Simulation summary

| Formula | Space group | Case | Method | Magnetic moment [μB/atom] | measured |
|---|---|---|---|---|---|
| Cu5Co9 | P3m1 | biaxially strained by -2.4% in the (0001) plane | GGA-PBEsol | 1.00 | - |
| Mn3Co3Ni4 | P4mm | - | SCAN | 1.87 | - |
| CrTaC2 | R-3m | spins alternating (11-20) planes | GGA-PBE | 0.00 | - |
| NiPtCoFe | Pmmm | uniaxial [010] strain of -2% | GGA-PBE | 1.38 | unstrained Fe0.25Co0.25Ni0.25Pt0.25 (alloy, Fm-3m): saturation moment per atom = 1.464 μB (magnetization isotherm at 50 K) |